| crystal | symmetry | system | method | result | experiment |
|---|---|---|---|---|---|
| C4H12F4O2Se2Sn2 | P-1 | 4 GPa | r2SCAN+D3(BJ) | cell length a 5.192 Å; unit cell dimension b 7.339 Å; lattice parameter c 7.405 Å; mass per unit volume 3.665 g/cm3; average nearest-neighbor distance 1.402 Å; longest center-to-vertex distance in the F coordination polyhedron 2.340 Å | - |
| AgF2H | R-3m | -1% biaxial strain in the (0001) plane | PBEsol | cell length a 3.656 Å; lattice parameter c 14.24 Å; mass per unit volume 4.441 g/cm3; average nearest-neighbor distance 1.469 Å; shortest center-to-vertex distance in the Ag coordination polyhedron 2.442 Å; longest center-to-vertex distance in the Ag coordination polyhedron 2.442 Å | - |
| C10H16N2O2 | P-1 | 1 GPa | HSE06+D3 | cell length a 5.390 Å; unit cell dimension b 6.634 Å; lattice parameter c 7.000 Å; mass per unit volume 1.426 g/cm3; average nearest-neighbor distance 1.087 Å | C10H16N2O2 (P-1): a = 5.706, b = 6.76, c = 7.077 Å (single crystal, 150 K, single-crystal X-ray diffraction, on the paper's own axes) |
| Sn2AgSb | R-3m | - | r2SCAN | cell length a 4.238 Å; lattice parameter c 20.26 Å; mass per unit volume 7.385 g/cm3; average nearest-neighbor distance 2.935 Å; shortest center-to-vertex distance in the Ag coordination polyhedron 2.895 Å; longest center-to-vertex distance in the Ag coordination polyhedron 2.895 Å | - |
| AlPt2Ti | P4/mmm | (001) biaxial strain, ε = -2% | r2SCAN | cell length a 2.795 Å; lattice parameter c 7.447 Å; mass per unit volume 13.28 g/cm3; average nearest-neighbor distance 2.669 Å; shortest center-to-vertex distance in the Al coordination polyhedron 2.627 Å; longest center-to-vertex distance in the Al coordination polyhedron 2.795 Å | - |
| CsCl-type TlBr | - | - | HSE06 | cell length a 4.034 Å; mass per unit volume 7.190 g/cm3; average nearest-neighbor distance 3.494 Å | a = 3.98 Å (CsCl type), density 7.4529 g/cm³ (cubic, single crystal, 298 K) |
| In5Ni | I4/mcm | (001) biaxial strain, ε = +1.5% | r2SCAN | cell length a 7.127 Å; lattice parameter c 10.69 Å; mass per unit volume 7.739 g/cm3; average nearest-neighbor distance 2.842 Å; shortest center-to-vertex distance in the Ni coordination polyhedron 2.673 Å; longest center-to-vertex distance in the Ni coordination polyhedron 2.926 Å | - |
| HgLi4P2 | R-3m | - | r2SCAN | cell length a 4.353 Å; lattice parameter c 24.23 Å; mass per unit volume 3.636 g/cm3; average nearest-neighbor distance 2.481 Å | - |
| Cu2ZnSnSe2Te2 | P1 | - | PBEsol | cell length a 5.872 Å; unit cell dimension b 5.881 Å; lattice parameter c 7.167 Å; mass per unit volume 5.952 g/cm3; average nearest-neighbor distance 2.466 Å | - |
| Mn2CaO5 | Pmmn | +3% strain applied along the [001] axis | r2SCAN | cell length a 3.722 Å; unit cell dimension b 11.55 Å; lattice parameter c 3.912 Å; mass per unit volume 4.541 g/cm3; average nearest-neighbor distance 1.884 Å; shortest center-to-vertex distance in the O coordination polyhedron 1.748 Å | - |
| YSc2Al2N5 | R3m | - | r2SCAN | cell length a 3.126 Å; lattice parameter c 38.26 Å; mass per unit volume 4.660 g/cm3; average nearest-neighbor distance 2.188 Å; shortest center-to-vertex distance in the Al coordination polyhedron 2.116 Å; longest center-to-vertex distance in the Al coordination polyhedron 2.144 Å | - |
| Zn2Cd5Se7 | R3m | (0001) biaxial strain, ε = +1.5% | HSE06 | cell length a 4.310 Å; lattice parameter c 72.50 Å; mass per unit volume 5.319 g/cm3; average nearest-neighbor distance 2.588 Å; shortest center-to-vertex distance in the Se coordination polyhedron 2.464 Å; longest center-to-vertex distance in the Se coordination polyhedron 2.662 Å | - |